DFT results

compound; space group; system; theory; remark; result; lab value
ZrGeO4; I41/a; (001) surface, 10.5 Å film; GGA-PBEsol; -; surface energy σ 1.10 J/m²; -
TiRuO4; Cmmm; -; r²SCAN; -; "density of states within about 0.4 eV of the Fermi energy 0.372 states/eV per atom; spin polarization near the Fermi level -81.83 %; maximum site-projected spin moment 1.151 μB"; -
LiScTe2 (11-20); R3m; 4.6 Å thin film; HSE; -; calculated band gap 2.62 eV; -
CoNiCu; I4mm; -; EAM (force field); without LO-TO splitting; maximum zone-center phonon frequency (no LO-TO splitting) 270 1/cm; -
Mg3Al2S6; Pnnm; -; PET-MAD-S 1.6 (machine-learned potential); -; bulk modulus K 53 GPa; -
double perovskite Ba2CaMoO6 (110); -; 8.9 Å thin film; SevenNet-l3i5 (machine-learned potential); -; surface energy σ 0.86 J/m²; -
anhydrite (CaSO4); Cmcm; (001) surface, 3.5 Å film; LDA; -; EA 2.29 eV; -
CdHg2Zn3Se3Te3; P31m; -; Stillinger-Weber (force field); -; volume 27.7 Å³ per atom; -
W4Sn3MoS16; P-6m2; -; LDA; -; density of states within about 0.4 eV of the Fermi energy 0.189 states/eV per atom; -
ZrCuSi2 (100); P4/nmm; 7.4 Å thin film; GGA-PBEsol; -; "average nearest-neighbor distance 2.452 Å; slab thickness d between the centres of the outermost atoms 5.698 Å; shortest interatomic distance d_min 2.264 Å"; -
Sb4Se3Te3; P-1; -; MACE-MPA-0+D3(BJ) (machine-learned potential); -; volume 29.3 Å³ per atom; -
GaAlAsSb; P3m1; -; GGA-PBEsol; -; min. optical phonon freq. at Γ (imag. as negative) 47.18 1/cm; -
NiSi2; -; (111) film, about 12 Å thick, with V for the outermost Si; revPBE; -; "density of states within about 0.2 eV of the Fermi energy 0.583 states/eV per atom; spin polarization near the Fermi level 75.12 %; maximum site-projected spin moment 1.631 μB"; -
TaNb2WC2; P3m1; -; LDA; -; density of states within about 0.4 eV of the Fermi energy 0.379 states/eV per atom; -
Mg2ZnO3; -; (001) film, about 9 Å thick ({110} on the underlying cubic axes), with Cu for the outermost Mg; PBE+rVV10L; -; density of states within about 0.2 eV of the Fermi energy 0.752 states/eV per atom; -
α-Li3N; -; +1% biaxial strain in the (0001) plane; GGA-PBE; -; "calculated largest energy gap near the Fermi level 1.060 eV; calculated electronic gap between occupied and empty levels 1.060 eV"; unstrained Li3N (hexagonal alpha-Li3N, P6/mmm): band gap 2.18 eV (single crystal, optical measurement)
Hf4TiN5 (110); I4/mmm; 8.9 Å thin film; RPBE; -; density of states within about 0.2 eV of the Fermi energy 0.411 states/eV per atom; -
SnGeTe2 (110); P4/mmm; 12.2 Å thin film; GGA-PBEsol; -; "average nearest-neighbor distance 2.838 Å; slab thickness d between the centres of the outermost atoms 9.402 Å; shortest interatomic distance d_min 2.728 Å"; -
AgCuIn2S4 (100); I-4; 14.0 Å thin film; r²SCAN; -; ionization potential (IP) 5.24 eV; -
Sn3Se5S; R3; two-dimensional structure, 2L; PBE+D3(BJ); doubtful; ionization potential (IP) 6.08 eV; -
HfSiO4 (10-10); P63mc; 5.1 Å thin film; GGA-PBE; -; ionization potential (IP) 7.59 eV; -
FeB-type LaSi; Pnma; In substituting for Si, 25% In; LDA; -; "unit cell dimension a 8.392 Å; b lattice parameter 4.066 Å; lattice parameter c 6.052 Å; average bond length at the dopant site (2 nearest neighbors) 2.666 Å; atomic volume change ΔΩ/Ω0 6.258 %"; -
nevskite (BiSe); P-3m1; neutral Bi-on-Se antisite (site 3 of 3), 36-atom cell, Bi-rich; SCAN; doubtful: it includes the strain energy of another functional's geometry; formation energy 0.43 eV; -
GaBP2; P-4m2; Cd substituting for Ga, 1 in 8; RPBE; doubtful: it includes the strain energy of another functional's geometry; substitution energy 1.47 eV; -